First-principles data

Q: What does DFT-PBEsol give for Ba3S2Te in P-3m1 (on the lattice of Pb3S2Te)?
A: The mean nearest-neighbour (NN) spacing is 3.005 angstrom and the average distance from the Ba site to its 6 nearest neighbors is 3.043 angstrom.

Task: estimate the DFT-PBEsol result for ordered Hf0.5Zr0.5B2 in Pmma, No. 51 (SL with (m, n) = (2, 2)).
Answer: E_form -1.08 eV/atom

Task: estimate the DFT-r2SCAN result for GaBaSb in P3m1, No. 156.
Answer: G_Hill 21.59 GPa, Young's modulus (Voigt–Reuss–Hill average) 54.43 GPa, elastic modulus C11 68.17 GPa, elastic modulus C12 20.36 GPa and elastic modulus C13 27.64 GPa

Task: estimate the DFT-PBEsol result for NiWTi2 in P4/mmm, No. 123.
Answer: electronic density of states near the Fermi level (within about 0.2 eV) 0.905 states/eV per atom, average Fermi velocity 3.320 10⁵ m/s, G_Hill 60.57 GPa, Young's modulus (Voigt–Reuss–Hill average) 163.8 GPa, elastic modulus C11 257.1 GPa and elastic modulus C12 182.0 GPa

Q: What does r²SCAN+D3(BJ)-ATM give for Cs2HOCl in P2_1/m, No. 11 (remark: doubtful)?
A: The hole effective mass mh* harmonically averaged over directions is 4.040 m0.

Q: What does PBE0 give for ZrMg6S8 in Fm-3m, No. 225?
A: The calculated Eg (direct) is 3.742 eV.

Q: What does mBEEF give for TiHfNS in P6_3mc, No. 186?
A: The atomic volume is 13.2 Å^3/atom.

Q: What does DFT-PBEsol give for silicon diselenide (SiSe2) in I-42d, No. 122?
A: The atomic volume is 25.4 Å^3/atom.
As measured, SiSe2 (Ibam) has a volume of 28.25 Å³/atom (diffraction).

Task: estimate the MACE-MPA-0 (machine-learned potential) result for cadmium nitride (Cd3N2) in P6_3/mmc, No. 194.
Answer: lowest q = 0 optical phonon frequency ν_opt (minus sign if imaginary) 41.17 1/cm

Task: estimate the DFT-HSE06 result for ordered Cs0.5Rb1.5Se in P-4m2, No. 115.
Answer: ρ_calc 3.331 g/cm3, mean nearest-neighbour (NN) spacing 3.528 angstrom, length of lattice vector a 5.778 angstrom, lattice parameter c 8.172 angstrom and average distance from the Se site to its 8 nearest neighbors 3.539 angstrom

Q: What does DFT-HSE06 give for Pd2YbSi2 in I4/mmm, No. 139 (in the unit cell of YbNi2Si2)?
A: The electronic density of states near the Fermi level (within about 0.2 eV) is 0.443 states/eV per atom.

Task: estimate the SevenNet-0 (machine-learned potential) result for wolframite-type nickel tungstate ((001) in-plane biaxial strain of +1%) (remark: not the ground state).
Answer: E(ε) − E(0) 1.450 meV atom⁻¹ and mean in-plane stress σ∥ (positive = tensile) 2.053 GPa